| crystal | space group | system | theory | remark | volume per atom [A^3/atom] | lab value |
|---|---|---|---|---|---|---|
| C6H16CoN10O8 | P-1 | - | HSE06+D3 | - | 8.5 | volume 8.76 Å³/atom (193 K, diffraction) |
| NaAg3HfS4 | Imm2 | - | HSE | - | 27.2 | - |
| C4H10Se | P1 | - | r²SCAN+D3(BJ) | doubtful | 9.3 | - |
| SnGe4 | R-3m | - | GFN1-xTB (tight binding) | - | 25.9 | - |
| MgZnSc4Se8 | F-43m | - | PET-OMat-S (machine-learned potential) | - | 24.8 | - |
| Eu2MgZnAl6 | C222 | +1.5% (100) biaxial strain | HSE | - | 22.5 | - |
| Sc2W2BC2 | P1 | +0.8% (001) biaxial strain | GGA-PBEsol | - | 13.2 | - |
| Sc6RuTe2 | P-62m | -2.25% strain applied along the [1-100] axis | MACE-MPA-0 (machine-learned potential) | - | 22.3 | - |
| Pb4SnSTe4 | I4/mmm | -1.6% strain applied along the [001] axis | DFT-LDA | - | 30.8 | - |
| YNiSi | I41md | - | SevenNet-0 (machine-learned potential) | - | 18.1 | - |
| In6NSb2PAs2 | Cm | - | r²SCAN | - | 27.4 | - |
| PtInGa | P4/nmm | - | r²SCAN | - | 19.6 | - |
| NbWPtCu | Pmm2 | under an applied pressure of 16 GPa | r²SCAN | - | 14.2 | - |
| Mg2AgAlTe4 | I-42m | -0.5% (100) biaxial strain | HSE | - | 32.1 | - |
| ZrTi3Se8 | R-3m | - | r²SCAN+D3(BJ) | - | 23.4 | - |
| Ga6PAs5 | Cm | -3% biaxial strain in the (010) plane | r²SCAN | - | 21.4 | - |